Calculated properties

Q: What does PBE barriers and bonds in kinetic Monte Carlo give for Cu on the Pd(100) seed (0.001 ML/s deposition at 345 K)?
A: The log10 of the islands per cm² is 12.44 and the seed left bare at 1 ML is 0.644 %.

Q: What does DFT (r2SCAN) give for potassium metavanadate (KVO<sub>3</sub>) (Pbcm)?
A: The volume is 15.7 Å³ per atom.
Measurements on KVO3 (Pbcm) find a volume of 15.87 Å³/atom (diffraction).

Q: What does LDA give for the Ca/2-layer AlP/Si(110) heterostructure?
A: The electron barrier is 0.806 eV, the log10 of the density of mid-gap states is 13.79 per eV and cm² and the work of separation is 2.44 J/m².

Task: estimate the HSE (33% exact exchange) with charged-cell correction result for GeO<sub>2</sub> grown in a hydrogen ambient (10^0 bar, 1000 °C, anion share 0.9) with Al at a doping level of 10^18 cm⁻³ (remark: hydrogen from H2 or its compound with the anion, whichever gives it the lower chemical potential).
Answer: acceptor level 0.692 eV

Q: What does hybrid DFT (HSE06) give for Pr<sub>4</sub>Zn<sub>2</sub>P<sub>2</sub>O<sub>5</sub> (Cmce) (remark: 4f levels left out)?
A: The calculated least direct gap is 2.47 eV.

Q: What does DFT (r2SCAN) give for the (001) surface of LaNi2Ge2 (I4/mmm) (no spin)?
A: The surface energy is 1.30 J/m².

Q: What does r2SCAN+rVV10 give for BaMgPt (P4/nmm)?
A: The volume is 26.5 Å³ per atom.

Q: What does DFT (r2SCAN) give for Ca2NdMg4Ge4 (C2/m)?
A: The density is 4.10 g/cm³, the energy above competing phases is 32 meV/atom and the states at Fermi level is 0.07 per eV per atom.

Q: What does DFT (r2SCAN) give for Ni<sub>3</sub>B<sub>12</sub>S<sub>8</sub> (R-3m)?
A: The formation energy is -0.34 eV per atom.

Task: estimate the rev-vdW-DF2 result for SrCd<sub>2</sub>Br<sub>6</sub> (P-31m).
Answer: net magnetic moment 0.00 μB per atom

Task: estimate the rev-vdW-DF2 result for Rb2HfI6 (P-3).
Answer: formation energy -1.20 eV per atom

Q: What does r2SCAN give for beryllium-doped GaAs with a dopant concentration of 10^18.36 cm⁻³, grown at 500 °C and anion share 0.57?
A: The log10 of the holes per cm³ is 18.36, the acceptor level is 0.0202 eV and the supersaturation is -0.696 eV.

Q: What does DFT (r2SCAN) give for a (010) slab of BaNb<sub>2</sub>O<sub>3</sub>N (Pmm2)?
A: The surface energy is 0.94 J/m².

Task: estimate the r2SCAN+rVV10 result for the (10-11) surface of HfTi (P-6m2).
Answer: surface energy 2.18 J/m²

Task: estimate the DFT (r2SCAN) result for a (110) slab of La<sub>3</sub>Tl<sub>5</sub> (Cmcm).
Answer: surface energy 0.80 J/m²

Task: estimate the DFT (PBEsol) result for the C-polar 3C-SiC(111) surface with CCH, CN and H coverages of 1/3 ML each at a strain of +2.6% (remark: counted from the hydrogen-terminated face).
Answer: added surface stress -0.664 N/m